| formula | space group | measured | theory | result |
|---|---|---|---|---|
| B32 InLi | - | C11 = 55.89 GPa (single crystal, 293 K, ultrasonic), C12 = 41.69 GPa (single crystal, 293 K, ultrasonic) | MS2 | shear modulus of a randomly oriented polycrystal 13.5 GPa; polycrystalline Young's modulus E 36.4 GPa; ν_iso 0.346; c11 43.8 GPa; c12 37.2 GPa; c13 37.2 GPa |
| Li2O | Fm-3m | band gap = 8.0 eV | r2SCAN+D3 | calculated band gap 5.83 eV |